Calculated properties

PBE run on Pb2HfSnO6 (space group I4/m) finished: calculated minimum direct band gap = 2.440 eV
PBEsol run on zinc germanium nitride (space group R3m), at 10 GPa (remark: doubtful) finished: d_min(N–first shell) = 1.760 angstrom
PBE run on LaY2ScO6 (space group P3m1) finished: unit-cell edge length a = 3.693 angstrom, cell length c = 11.74 angstrom, density = 5.478 g/cm3, mean distance to the closest neighbouring atom = 2.252 angstrom
PET-MAD-S 1.6 (machine-learned potential) run on InScN2 (space group R-3m) finished: atomic volume = 11.9 Å³/atom
r2SCAN0 run on VCoSi (space group F-43m) (remark: doubtful: the run may have ended in a false, metastable or unconverged electronic or spin state) finished: calculated energy gap = 2.43 eV
PBE run on SnGe2O6 (space group C222) finished: conduction-band effective mass = 0.39 mₑ
PBEsol run on rhombohedral RbGeI3 (space group R3m), -1.5% biaxial strain in the (10-10) plane finished: atomic volume = 38.6 Å³/atom [measured: unstrained RbGeI3 (Pm-3m): volume 43.07 Å³/atom (diffraction)]
PBE run on gallium arsenide (space group P6_3/mmc) finished: atomic volume = 19.9 Å³/atom [measured: GaAs (F-43m): volume 22.59 Å³/atom (diffraction)]
PBEsol run on barium copper sulfur fluoride (space group P4/nmm) finished: atomic volume = 18.2 Å³/atom
PBEsol run on AlGaCu (space group Fmmm), +3% biaxial strain in the (001) plane finished: unit-cell edge length a = 5.017 angstrom, unit-cell parameter b = 8.754 angstrom, cell length c = 8.281 angstrom, density = 5.854 g/cm3, mean distance to the closest neighbouring atom = 2.563 angstrom, d_min(Ga–first shell) = 2.631 angstrom
PBE+rVV10L run on PtNbS4 (space group P2/m) finished: calculated energy gap = 0.00 eV
PBE run on silicon nitride (space group I-43d), on the lattice of Ge3N4 finished: compression modulus = 115 GPa [measured: unstrained Si3N4 (P63/m): bulk modulus 270 GPa (equation of state)]
PBE+U run on Ni2FeAs2O9 (space group P1) finished: maximum atom-resolved spin moment = 4.240 μ_B
PBE run on Zn3MgGeO6 (space group R3m) (remark: doubtful: the gap is so narrow that the bands may be inverted) finished: conduction-band effective mass = 0.14 mₑ
HSE06@PBE run on germanium monosulfide (space group Cmcm) finished: calculated energy gap = 0.86 eV [measured: GeS (orthorhombic, Pnma): band gap 1.65 eV (direct)]
revTPSS run on FePt (space group R-3m) finished: mean density of states in a window of roughly ±0.2 eV centred on E_F = 0.742 states/eV per atom, mean Fermi velocity ⟨v_F⟩ = 4.598 10⁵ m/s, spin polarization around the Fermi energy = -51.87 %, maximum atom-resolved spin moment = 2.870 μ_B [measured: FePt (P4/mmm): ordered moment 2.8 μB (for Fe)]
PBEsol run on Mn2PBr (space group Cm) finished: mean density of states in a window of roughly ±0.4 eV centred on E_F = 0.412 states/eV per atom, maximum atom-resolved spin moment = 3.689 μ_B
optB88-vdW run on ZrHfSiGeTe8, free-standing 2D crystal, +2% uniaxial strain along a shortest lattice vector, other dimensions held finished: electron affinity (EA) = 3.52 eV
r2SCAN+rVV10 run on CrHfN2 (space group P-6m2) (remark: doubtful: it includes the strain energy of another functional's geometry) finished: formation enthalpy = -1.11 eV atom⁻¹
r²SCAN run on lanthanum gadolinium oxide (space group P3m1) finished: conduction-band effective mass = 0.89 mₑ
SevenNet-0 (machine-learned potential) run on NaLiP2F12 (space group R-3m) finished: formation enthalpy = -2.68 eV atom⁻¹
WC run on FeInO3 (space group R3c), spins ferromagnetic finished: calculated energy gap = 0.00 eV
PBE run on CoMnTl2I6 (space group P-3m1) finished: calculated energy gap = 0.00 eV
PET-OMat-S (machine-learned potential) run on Nb2Ru3N5 (space group R-3m) finished: formation enthalpy = 0.04 eV atom⁻¹
PBE+D3 run on 6H-SiC (space group P63mc), +1.8% shear strain between [11-20] and [0001] finished: calculated minimum direct band gap = 3.171 eV [measured: unstrained SiC (3C, F-43m): smallest direct gap 6.0 eV (298 K)]
PBE run on InLaSrO4 (space group I4mm) finished: formation enthalpy = -2.46 eV atom⁻¹
PBE run on Ru3NbO8 (space group Cmmm), at 2 GPa finished: unit-cell edge length a = 6.660 angstrom, unit-cell parameter b = 6.762 angstrom, cell length c = 5.783 angstrom, density = 6.684 g/cm3, mean distance to the closest neighbouring atom = 1.961 angstrom, d_min(Ru–first shell) = 1.883 angstrom
PBE+rVV10L run on Mo3NbS8 (space group Imm2) (remark: doubtful) finished: mean density of states in a window of roughly ±0.4 eV centred on E_F = 0.241 states/eV per atom
PBE run on TiMg2GeO6 (space group R3) finished: formation enthalpy = -2.50 eV atom⁻¹
PBE run on CoMnLa (space group Imma), -3% biaxial strain in the (001) plane finished: largest La–ligand distance in the first coordination shell = 3.261 angstrom, lattice strain Δd/d_0 of the (001) planes = 3.908 %
PBEsol run on BiPd (space group Fm-3m) finished: density = 11.72 g/cm3, mean distance to the closest neighbouring atom = 2.816 angstrom, unit-cell edge length a = 5.633 angstrom, avg. NN distance at the Pd site (6 neighbors) = 2.816 angstrom [measured: BiPd (sobolevskite, P63/mmc): density 11.88 g/cm³ (X-ray density)]
MACE-MPA-0+D3(BJ) (machine-learned potential) run on NbTaLi2O6 (space group R-3), +3% uniaxial strain along [0001] finished: ΔE vs. the undeformed cell = 5.916 meV/atom, longitudinal stress in uniaxial tension (+) or compression (−) = 5.974 GPa